Calculated properties

- PdP2O6 in Pmna: vdW-DF2 mean atomic volume 13.8 Å^3/atom [measured: volume 13.41 Å³/atom (diffraction)]
- 1T-ZrTe2 in P-3m1, uniaxial strain ε = +3% along [1-100]: rVV10 mean atomic volume 31.8 Å^3/atom
- CuSi2P3 in Cm: DFT-PBEsol mean atomic volume 17.7 Å^3/atom
- LuCu4In in F-43m, +2.4% biaxial strain parallel to (001): DFT-PBEsol mean atomic volume 15.1 Å^3/atom
- Cd3PClI2 in Pm: DFT-r2SCAN mean atomic volume 34.2 Å^3/atom
- MgZnCdSeTe2 in C2: PET-OMat-S (machine-learned potential) mean atomic volume 30.9 Å^3/atom
- CsK2TlCl4 in P2/m, +2.4% biaxial strain in the (001) plane: DFT-PBEsol mean atomic volume 33.9 Å^3/atom
- CrS in P6_3/mmc: DFT (LDA) (remark: not the ground state; doubtful: it relaxed to a cell whose proportions differ from the given one's by over 8%) mean atomic volume 11.9 Å^3/atom [measured: volume 14.81 Å³/atom (diffraction)]